Calculated properties

| Crystal | Symmetry | Case | expt. | Method | Remark | Result |
|---|---|---|---|---|---|---|
| KBeSb | P63mc, No. 186 | - | - | PBEsol | - | lowest zone-centre optic mode frequency (negative when imaginary) -28.21 cm-1 |
| MgAl2O4 | R3m, No. 160 | - | MgAl2O4 (Fd-3m): volume = 9.87 Å³/atom (diffraction) | rigid-ion Morse (force field) | - | cell volume per atom 9 Å³ per atom |
| CaMnO2 | C2/m, No. 12 | - | - | PET-OMat-S (machine-learned potential) | - | cell volume per atom 13 Å³ per atom |
| BaSrAl7Ge | P4mm, No. 99 | +3% biaxial strain in the (001) plane | - | PBE | - | lattice parameter a 4.709 angstrom; lattice constant c 10.77 angstrom; mass density 3.382 g/cm^3; ⟨dNN⟩ 2.852 angstrom; minimum distance from Sr to its nearest neighbors 3.534 angstrom; d_max from Sr to its first coordination shell 3.577 angstrom |
| Mo4Se5Te3 | Pm, No. 6 | - | - | HSEsol | - | calculated smallest valence-to-conduction band gap at the same k-point 1.362 eV |
| CdHg5S6 | C2, No. 5 | - | - | PBE | - | harmonic average of the effective mass of holes over crystal directions 1.630 m_e |
| MgSiO3 | R3c | -3% uniaxial strain along [0001] | - | PBEsol | - | energy difference ΔE with respect to the unstrained lattice 7.438 meV atom⁻¹; uniaxial stress (tension positive) -9.413 GPa |
| AgAl5S8 | F-43m | at 12 GPa | Ag0.5Al2.5S4 (alloy, spinel, Fd-3m) at ambient pressure: density = 3.26 g/cm³ (X-ray density) | PBE | - | lattice parameter a 9.816 angstrom; mass density 3.506 g/cm^3; ⟨dNN⟩ 2.286 angstrom; minimum distance from Al to its nearest neighbors 2.265 angstrom; d_max from Al to its first coordination shell 2.434 angstrom; (V − V0)/V0 -10.58 % |
| Ga2AlSb3 | C2/m, No. 12 | +2% biaxial strain in the (001) plane | - | r²SCAN | - | DOS near EF (about ±0.2 eV) 0.337 states/eV per atom; energy difference ΔE with respect to the unstrained lattice 6.678 meV atom⁻¹; average in-plane stress (tensile positive) 2.229 GPa |
| Mg2CdZnTe4 | P1, No. 1 | - | - | r²SCAN+D3(BJ)-ATM | doubtful: it includes the strain energy of another functional's geometry | enthalpy of formation -0.8 eV per atom |
| Cu2CdHfO4 | P4mm, No. 99 | - | - | rVV10 | - | DOS near EF (about ±0.2 eV) 0.210 states/eV per atom |
| SnGeSi2O8 | Imm2, No. 44 | +1% uniaxial strain along [010] | - | r²SCAN | - | lattice parameter a 6.152 angstrom; lattice constant b 6.370 angstrom; lattice constant c 5.725 angstrom; mass density 5.558 g/cm^3; ⟨dNN⟩ 1.802 angstrom; minimum distance from Ge to its nearest neighbors 1.878 angstrom |